Calculated properties

HSE06 hybrid DFT run on RhSeCl (C2/m) finished: computed band gap = 1.9 eV [expt.: RhSeCl (P63mc): band gap 1.4 eV (powder, 295 K, transmission EELS onset)]